At the DFT (r2SCAN) level, ordered In₀.₄Ga₀.₄Al₀.₂P [R3m, No. 160] (-1.2% biaxial strain in the (0001) plane) shows a direction-averaged hole mass mh (harmonic mean) of 0.297 mₑ, a strain-induced change in total energy of 3.740 meV/atom and an average of the two in-plane principal stresses (tension taken as positive) of -2.184 GPa.

According to MACE-MPA-0 (machine-learned potential), PdCo₂IrSi₄ [Pm, No. 6] has a lowest ω_opt(Γ) (< 0 if imaginary) of 97.05 cm⁻¹.

At the DFT (PBE) level, WFeCu2Sb2 [P4mm] (+3% uniaxial strain along [110]) (remark: doubtful: the average over energy may be far from the value at the Fermi level itself, and can even change the other way) shows an average DOS within approximately ±0.4 eV of the Fermi level of 0.702 states/eV per atom.

According to r²SCAN+rVV10, Ag₂Te [I4/mmm, No. 139] has a total-energy difference E − E_P21/c of 63.41 meV/atom.

At the revPBE level, an atomically thin sheet of WS₂ (+1% biaxial strain in its plane) shows a lowest ω_opt(Γ) (< 0 if imaginary) of 281.0 cm⁻¹.

According to DFT (PBEsol), NaMgF3 [Cmcm] (started as Cmc21) has a ΔHf of -3.21 eV atom⁻¹. When NaMgF3 (Pnma) is measured, the formation enthalpy is -1702 kJ/mol (powder, 298 K, precipitation calorimetry).

At the DFT (PBEsol) level, Ni₃CoB₂ [Fmm2, No. 42] (-1% uniaxial strain along [001]) shows a unit cell dimension a of 4.197 Å, a b-axis lattice constant of 6.974 Å, a cell length c of 6.896 Å, a crystal density of 8.445 g cm⁻³, a mean distance to the closest neighbouring atom of 2.097 Å and a smallest first-neighbour distance of cobalt of 2.104 Å.

At the DFT (LDA) level, ordered NiGe₀.₅Si₀.₅ [Pmc2₁, No. 26] (+3% biaxial strain in the (001) plane) shows a distance from nickel to the furthest atom in its first coordination sphere of 2.838 Å and a lattice strain perpendicular to the (001) planes of -2.618 %.

According to vdW-DF-cx, NiPtCoRu [Pmmm, No. 47] has an average DOS within approximately ±0.2 eV of the Fermi level of 1.676 states/eV per atom, a mean magnitude of the group velocity on the Fermi surface of 2.634 10⁵ m/s, a spin polarization P close to the Fermi level of -11.72 % and a maximum spin magnetic moment on a single atom of 1.275 μ_B.

At the DFT (PBEsol) level, Al5PAs4 [R3m] (+1% biaxial strain in the (0001) plane, other dimensions held) shows an ε(0) of 11.5.

At the PET-OMat-S (machine-learned potential) level, LaTaO4 [Cmc21] (at 6 GPa) shows a mean atomic volume of 13.4 Å3/atom. As measured, LaTaO4 (Cmc21) at ambient pressure has a volume of 13.72 Å³/atom (diffraction).

According to optB88-vdW, ordered In₀.₅Ga₀.₅P₀.₅Sb₀.₅ [R3m, No. 160] (remark: without LO-TO splitting) has a highest-frequency Γ mode without LO–TO splitting of 311 cm⁻¹.

According to DFT (PBE), NiCoZnSi [F-43m] (at 6 GPa) has a total DOS at the Fermi energy of 0.694 states/eV per atom and a mean magnitude of the group velocity on the Fermi surface of 4.566 10⁵ m/s.

At the DFT (PBE) level, rock-salt AlN shows a Voigt–Reuss–Hill shear modulus of 220.3 GPa, a Hill-averaged Young's modulus of 509.5 GPa, an elastic constant C11 of 419.3 GPa, an elastic constant C12 of 160.9 GPa and an elastic constant C44 of 315.0 GPa. In experiments on AlN (P63mc), the shear modulus is 131 GPa and the Young's modulus is 345 GPa (bulk value).

According to DFT (PBE), Ruddlesden-Popper ZrBa₂O₄ [I4/mmm, No. 139] (+1.5% uniaxial strain along [110]) has a calculated Eg of 3.06 eV.

At the PBE+D3(BJ) level, Zr3SnS8 [Imm2] shows a mean atomic volume of 21.8 Å3/atom.

At the PET-OMat-S (machine-learned potential) level, WN [P6₃/mmc, No. 194] (-3% biaxial strain in the (0001) plane) shows a mean atomic volume of 9.9 Å3/atom. Experimentally, unstrained WN (P-6m2) has a volume of 10.23 Å³/atom (diffraction).

At the DFT (PBEsol) level, Ba2PbSnO6 [P4/mmm] (+1% uniaxial strain along [110], other dimensions held) shows a strain-induced change in total energy of 0.968 meV/atom and a uniaxial stress (+ tensile, − compressive) of 2.402 GPa.

According to DFT (PBEsol), ordered YIn₀.₅Ga₀.₅Se₃ [P-6m2, No. 187] (at 16 GPa) (remark: doubtful) has an average DOS within approximately ±0.2 eV of the Fermi level of 0.028 states/eV per atom.

At the PET-OMat-S (machine-learned potential) level, WZrO₅ [I4mm, No. 107] (remark: without LO-TO splitting) shows a highest-frequency Γ mode without LO–TO splitting of 977 cm⁻¹.

At the DFT (PBEsol) level, ordered Hf₀.₂₅Ti₀.₂₅Zr₀.₅O₂ [I-42m, No. 121] (+2% biaxial strain in the (100) plane) shows a mean atomic volume of 11.1 Å3/atom.

At the PBE+D3(BJ)+U level, ZnPbTe₂ [P-6m2, No. 187] shows an effective mass of electrons of 0.10 mₑ.

At the WC level, Ni₂PtPd [R-3m, No. 166] shows a total magnetic moment per atom of 0.50 μ_B/atom.

At the DFT (PBE) level, Y2Ni3PCl [R3m] shows a calculated Eg of 0.00 eV.